Computed values

With r2SCAN+SOC, we obtain for PdNiSi2 (Pmc21) a volume of 13.3 Å³ per atom. With DFT-LDA, we obtain for dolomite-type CdMgC2O6 (R-3) a volume of 9.9 Å³ per atom. When it is measured, the volume is 10.30 Å³/atom (diffraction). Calculations on Ta2PtPd (Cmmm) with r²SCAN yield a volume of 16.1 Å³ per atom. Calculations on CoP (I41md) with GGA-PBEsol yield a volume of 11.5 Å³ per atom. Experimentally, CoP (Pnma) has a volume of 11.66 Å³/atom (diffraction). Calculations on MgTe (R-3m) (-1% uniaxial strain along [11-20]) with HSE06+D3 yield a volume of 32.8 Å³ per atom. Experiment gives unstrained MgTe (P63mc) a volume of 32.42 Å³/atom (diffraction). Calculations on Si3C (P63mc) with HISS yield a volume of 14.5 Å³ per atom. With r²SCAN, we obtain for MgLaIr2Ge2 (P-3m1) a volume of 18.9 Å³ per atom. With r2SCAN+SOC, we obtain for SnPbSi (P-3m1) a volume of 31.6 Å³ per atom.